## KLaFe$_{2}$O$_{6}$ (No. 123), neutral potassium on the lanthanum site, 40-atom cell, chemical potentials of the pure elements
HSE results
remark: doubtful: it includes the strain energy of another functional's geometry
formation energy: 9.22 eV

## Ba$_{2}$Au$_{3}$Zn$_{4}$Ge (No. 115)
LDA results
density of states within about 0.4 eV of the Fermi level: 0.476 states/eV per atom

## Ba$_{2}$BiTaO$_{6}$ (No. 12), cesium substitutional on barium, 1 in every 6 substituted
GGA-PBEsol results
lattice constant a: 10.44 Å
lattice constant b: 6.009 Å
lattice constant c: 6.041 Å
mean distance from the doped site to its 5 nearest neighbours: 3.057 Å
change in volume per atom: -0.143 %

## NiPtPd$_{4}$Tl$_{2}$ (No. 65)
r²SCAN results
density: 13.87 g/cm³
mean distance to the nearest neighbour: 2.772 Å
mean distance from Pt to its 12 nearest neighbours: 2.867 Å
mean distance from Ni to its 12 nearest neighbours: 2.827 Å

## CmPt$_{2}$ (No. 227), neutral platinum vacancy, 24-atom supercell
r²SCAN results
density of states within about 0.4 eV of the Fermi level: 0.509 states/eV per atom
spin polarisation near the Fermi level: 6.33 %
net spin moment of the cell: 56.62 μB
largest spin moment on one atom: 6.607 μB

## 4H-zinc sulphide, germanium substitutional on sulfur (site 1 of 2), 1 in every 16 substituted
r2SCAN+D3(BJ)-ATM results
remark: doubtful: the moment doesn't fit the electron count, so bands are partly filled on this k-mesh
net spin moment of the cell: 0.875 μB
largest spin moment on one atom: 0.215 μB

## Cr$_{4}$InAlC$_{2}$ (11$\bar{2}$0) surface (No. 187), d$_{slab}$ = 7.2 Å
GGA-PBEsol results
work function: 4.08 eV

## Y$_{2}$Sc$_{4}$AsS$_{5}$ (No. 1)
HISS results
density of states within about 0.4 eV of the Fermi level: 0.368 states/eV per atom
energy of mixing from Sc6AsS5 and Y6AsS5 in the C2/m structure: 22.90 meV/atom

## Al2AsSb (Pmc21)
LDA results
remark: without LO-TO splitting
highest zone-center phonon: 354 cm⁻¹

## Ag$_{3}$CuIn$_{8}$ (No. 89), neutral native silver interstitial, 24-atom cell, chemical potentials of the pure elements
r2SCAN+SOC results
remark: doubtful: it includes the strain energy of another functional's geometry
formation energy: 0.75 eV

## Ag$_{2}$TeS$_{3}$ (No. 9)
HSE results
volume: 24.3 Å³ per atom
expt.: volume 22.90 Å³/atom (diffraction)

## Ta$_{3}$TiC$_{3}$Si (No. 8), neutral tantalum vacancy (site 3 of 3), 24-atom cell, chemical potentials of the pure elements
GGA-PBEsol results
formation energy: 4.40 eV